Simulation summary

[DFT (r2SCAN)] TaNbSi in Fmmm, #69, molybdenum atom occupying a tantalum lattice site, on 1 of 12 sublattice sites: density of electronic states g(E) within roughly 0.4 eV on either side of the Fermi level = 0.618 states/eV per atom
[DFT (r2SCAN)] SrRh2Al2 in P4/nmm, #129, (100) face, film thickness 6.5 Å: mean NN distance = 2.581 angstrom, extent of the slab's atomic coordinates along the surface normal = 4.484 angstrom, shortest interatomic distance = 2.393 angstrom
[TASK] BaNi4Ga6 in P-6m2, #187, neutral gallium monovacancy (12-fold site), 33 atoms/cell: density of electronic states g(E) within roughly 0.4 eV on either side of the Fermi level = 0.429 states/eV per atom
[hybrid DFT (HSE06)] ZnSiO3 in R3m, #160, (11-20) face, film thickness 6.3 Å: IP = 7.44 eV
[DFT (PBEsol)] Pt5Cu7 in P3m1, #156, gallium atom occupying a platinum lattice site (site 2 of 5), dopant: Ga, 6.67%: density of electronic states g(E) within roughly 0.4 eV on either side of the Fermi level = 0.497 states/eV per atom
[DFT (r2SCAN)] Sr3TaTi2O9 in P-3m1, #164, neutral strontium monovacancy (site 1 of 2), relative to the pure elements, supercell of 30 atoms: defect formation enthalpy ΔH_f = 3.84 eV
[DFT (r2SCAN)] Ti3Cu in P4/mmm, #123: volume = 15.7 Å3/atom [lab value: volume 15.53 Å³/atom (diffraction)]
[MS-PBEl] NbV4B6 in Cmmm, #65, iron atom occupying a vanadium lattice site (site 2 of 2), on 1 of 16 sublattice sites (remark: doubtful: it includes the strain energy of another functional's geometry): substitutional energy = 1.61 eV
[r2SCAN+D3(BJ)] In2Ga2Se3Te in Pm, #6, atomically thin sheet, 2-layer stack: mean NN distance = 2.581 angstrom, thickness d from the bottommost to the topmost atom = 13.68 angstrom, mean spacing of neighbouring layers = 8.239 angstrom
[DFT (r2SCAN)] Ag5Cu4 in I4/mmm, (101) surface, 11.3 Å film: density of electronic states g(E) within roughly 0.2 eV on either side of the Fermi level = 0.290 states/eV per atom
[hybrid DFT (HSE06)] Hf5Fe4Pd in P4/mmm, (101) surface, 9.1 Å film (remark: doubtful): work function φ = 3.91 eV
[DFT (PBEsol)] Y2Ag2Ga3 in C2/m, #12: volume = 19.5 Å3/atom